Calculated properties

At the DFT (r2SCAN) level, the (113) surface of TaNbZn4Ga2 in P4/mmm shows an E_surf of 1.8 J m⁻².

According to GW (G₀W₀@r²SCAN), TlScZr3Ti4O16 in P1 (start: r²SCAN) has a theoretical band gap of 6.1 eV.

At the DFT (r2SCAN) level, Mg2Au in P4/nmm, tetragonal shows a volume of 20 A^3/atom. In experiments on Mg2Au (Pnma), the volume is 18.99 Å³/atom (diffraction).

At the DFT (r2SCAN) level, KInBiSb2P in Pnma, orthorhombic shows a theoretical minimum vertical gap between the valence and conduction bands of 0.60 eV.

At the r²SCAN, Reuss's bound at 300 K level, Be6TiGe2O12 in P-1, triclinic shows a bulk modulus in the Reuss approximation at T = 300 K from the r2SCAN meta-GGA of 161.0 GPa.

At the Meep, on r²SCAN with the gap of HSE06 level, tetragonal SrTiO3 in I4/mcm shows an efficiency of one zone of a flat lens at a wavelength of 532 nm of 48 %.

According to PBEsol with the gap of HSE06, with independent particles, LiScRhSb in F-43m (gap: HSE06, wavelength: 365, period: 100, width: 30, height: 150) has a 365 nm refractive index (RI) of the film of 3.63 and a film k at 365 nm of 2.25.

According to DFT (r2SCAN), lithium hydride in P63/mmc, hexagonal (remark: without LO-TO splitting) has a maximum zone-center phonon frequency (no LO-TO splitting) of 1016 cm^-1. Experimentally, LiH (Fm-3m) has a highest zone-centre phonon of 592.4 cm⁻¹.